DFT results

In the lab, unstrained InF3 (R-3c) shows a volume of 15.19 Å³/atom (diffraction). PBE gives InF3 (space group #221) (under biaxial strain of -3% in the (110) plane) a volume of 17.8 A^3/atom.
LDA gives TiSnSe4 (space group #10) a volume of 22.6 A^3/atom.
PET-MAD-S 1.6 (machine-learned potential) predicts that ordered Hf0.5Zr0.25Ti0.25O2 (space group #115) (pressure: 6 GPa) has a volume of 10.5 A^3/atom.
PBEsol gives CdZn3SO3 (space group #6) (under biaxial strain of -0.75% in the (001) plane) a volume of 14.6 A^3/atom.
PBEsol gives Ti3NbSi2Ge2 (space group Pmmm) (at 16 GPa) a volume of 13.8 A^3/atom.
Measurements on AlCu (C2/m) at ambient pressure find a volume of 14.03 Å³/atom (diffraction). PET-OMAD-S (machine-learned potential) gives AlCu (space group Pm-3m) (at 6 GPa) a volume of 12.3 A^3/atom.
PET-OMat-S+D3(BJ) (machine-learned potential) predicts that ordered AlP0.5As0.5 (space group #156) has a volume of 21.5 A^3/atom.
PBEsol gives Pb2Bi2Te5 (space group #8) a volume of 34.8 A^3/atom.
LAK predicts that TaHfC2 (space group #187) has a volume of 11.9 A^3/atom.
SevenNet-l3i5 (machine-learned potential) gives ordered SrHf0.5Ti0.5O3 (space group #25) a volume of 13.4 A^3/atom.
PBEsol predicts that LaBiAl2O6 (space group #44) has a volume of 10.8 A^3/atom.
When unstrained YNbO4 (C2/c) is measured, the volume is 12.22 Å³/atom (diffraction). PBE gives YNbO4 (space group P2/c) (+1.5% biaxial strain in the (010) plane) a volume of 12.7 A^3/atom.
MACE-MPA-0 (machine-learned potential) predicts that ZrTa (space group #65) (remark: doubtful: it relaxed to a cell whose proportions differ from the given one's by over 8%) has a volume of 20.3 A^3/atom.
MACE-MPA-0 (machine-learned potential) predicts that TaSn (space group P63mc) has a volume of 24.3 A^3/atom.
PET-MAD-S 1.6 (machine-learned potential) gives ZnTlGaO4 (space group #160) a volume of 12.2 A^3/atom.
PET-OMat-S (machine-learned potential) gives Ru5Ni3 (space group #25) (under biaxial strain of -3.6% in the (001) plane) a volume of 12.3 A^3/atom.